Calculated properties

Calculations on Cs2BiOF5 (#107) (lattice parameters set to Cs2VOF5 values) with r2SCAN yield a static dielectric constant ε_0 of 5.0.
Calculations on SrCu2O4 (#88) with r²SCAN0 yield a calculated energy band gap of 3.25 eV.
Calculations on MgSe (#136) ((100) in-plane biaxial strain of +1.6%) with r2SCAN yield a strain energy E_s of 1.379 meV/atom and an avg. in-plane stress (+ = tension) of 0.587 GPa.
With TPSSh, we obtain for ordered Ga0.5In0.5As0.5P0.25Sb0.25 (#3) (remark: doubtful: the run may have ended in a false, metastable or unconverged electronic or spin state) a calculated lowest direct bandgap of 0.154 eV.
With r2SCAN, we obtain for Ga3Al2N4P (Cm) (-1% biaxial strain in the (010) plane) a softest optical mode frequency at q = 0 (negative if unstable) of 111.1 cm⁻¹.
With HSE06, we obtain for MgAg2SiTe4 (#82) (remark: without LO-TO splitting) a highest phonon wavenumber at q = 0 (without LO–TO splitting) of 350 cm⁻¹.
Calculations on Ra2AsI (#166) with PET-MAD-S 1.6 (machine-learned potential) yield an elastic constant C44 of 7.07 GPa, a Poisson's ratio from the Hill-averaged bulk and shear moduli of 0.320, a longitudinal wave velocity of the polycrystalline aggregate of 2.311 km s⁻¹, a transverse wave speed c_T in a polycrystalline solid of 1.188 km s⁻¹ and a θ_D from the mean sound velocity of 109.6 K.
Calculations on LaY2Cu3O6 (C2/m) with MACE-MPA-0+D3(BJ) (machine-learned potential) yield a V/N of 16.4 A^3/atom.
With OFR2, we obtain for Pt7Al (Fm-3m) a V/N of 14.9 A^3/atom.
Calculations on AuCuGa2Se4 (#82) (lattice parameters set to AuCuIn2Se4 values) with HSE06 yield a calculated lowest direct bandgap of 0.530 eV.
With HSE06, we obtain for ordered Cs0.5Rb0.5NaTiO3 (#38) a V/N of 15.5 A^3/atom.
With rev-vdW-DF2, we obtain for Cd3In3P3SeS2 (#8) a harmonic average of the effective mass of holes over crystal directions of 0.106 m₀ and an enthalpy of mixing ΔH_mix from the R3m end members CdInPS and CdInPSe of 0.111 meV/atom.
Calculations on ZrInSeS (#160) with HSE06 yield a calculated energy band gap of 0.00 eV.
With GFN1-xTB (tight binding), we obtain for SnSi6C (#156) (at 5 GPa) (remark: without LO-TO splitting) a highest phonon wavenumber at q = 0 (without LO–TO splitting) of 532 cm⁻¹.
With PET-OMat-S (machine-learned potential), we obtain for Ni5Sn (C2/m) a softest optical mode frequency at q = 0 (negative if unstable) of 110.7 cm⁻¹.
With PBEsol, we obtain for CsAlSe2 (#15) a V/N of 33.2 A^3/atom.
Calculations on ordered Sr0.75Ca0.25O (#65) with PBEsol yield a G_Hill of 62.57 GPa, a polycrystalline Young's modulus (Hill) of 154.8 GPa, a Poisson's ratio from the Hill-averaged bulk and shear moduli of 0.237, a longitudinal wave velocity of the polycrystalline aggregate of 6.173 km s⁻¹ and a transverse wave speed c_T in a polycrystalline solid of 3.625 km s⁻¹.
Calculations on MnO (#36) with PBEsol (remark: doubtful: the gap is so narrow that the bands may be crossed or inverted) yield a calculated energy band gap of 0.05 eV. Experiment gives MnO (Fm-3m) a band gap of 3.7 eV.
Calculations on CaAu2In (Fm-3m) with LDA yield a DOS near E_F (about ±0.2 eV) of 0.383 states/eV per atom and a mean magnitude of the group velocity on the Fermi surface of 9.503 10⁵ m/s.
Calculations on Ag2ZnSiS4 (Pc) with HSE06 (remark: doubtful: it includes the strain energy of another functional's geometry) yield a heat of formation of -0.62 eV atom⁻¹.
Calculations on In2Ga2BNP4 (Cm) with BLYP (remark: doubtful: it includes the strain energy of another functional's geometry) yield a heat of formation of -0.08 eV atom⁻¹.
With MS2, we obtain for CaNiCuSi2 (#119) (remark: doubtful: it includes the strain energy of another functional's geometry) a heat of formation of -0.37 eV atom⁻¹.
Calculations on RbScO2 (I-42d) (at 3 GPa) with HSE06+BSE yield a n(589 nm) with excitonic effects of 1.920.
With HSEsol, we obtain for RuRhZnSn (F-43m) (remark: doubtful: differences from other cells or methods may come from unequal k-meshes, smearings or other settings) a softest optical mode frequency at q = 0 (negative if unstable) of 193.4 cm⁻¹.
Calculations on MgTaPt2 (#123) with r2SCAN yield an a-axis lattice constant of 2.873 Å, a unit-cell parameter c of 7.665 Å, a calculated density of 15.62 g/cm3 and an avg. NN distance r_NN of 2.786 Å.
With HSE03, we obtain for K2BaPtO4 (#119) a V/N of 17.5 A^3/atom.
Calculations on ordered Sr2SnSi1.5Ge0.5 (#8) with PBEsol yield a calculated energy band gap of 0.00 eV.
With PBEsol, we obtain for CaZn3Ge (#99) a heat of formation of -0.31 eV atom⁻¹.
Calculations on SiP (R-3m) with BEEF-vdW yield a V/N of 21.7 A^3/atom. Experimentally, SiP (Cmc21) has a volume of 20.64 Å³/atom (293 K, diffraction).
Calculations on Li3VS3Se (#160) with r2SCAN yield a V/N of 26.8 A^3/atom.
With HSE06, we obtain for ordered In0.5Ga0.5As0.25P0.5Sb0.25 (#3) ((100) in-plane biaxial strain of +2%, no out-of-plane cell relaxation) a calculated lowest direct bandgap of 0.389 eV.
Calculations on ScGe2NbO8 (#82) with r2SCAN yield a softest optical mode frequency at q = 0 (negative if unstable) of 155.7 cm⁻¹, a directionally averaged lattice thermal conductivity κ_L at 300 K of 7.641 W/m·K, a lattice thermal conductivity κ_⊥ (normal to c) at 300 K of 8.808 W/m·K, a c-axis phonon thermal conductivity κ_ph at T = 300 K of 5.307 W/m·K and an average lattice thermal conductivity of the isotopically pure crystal at 300 K of 7.708 W/m·K.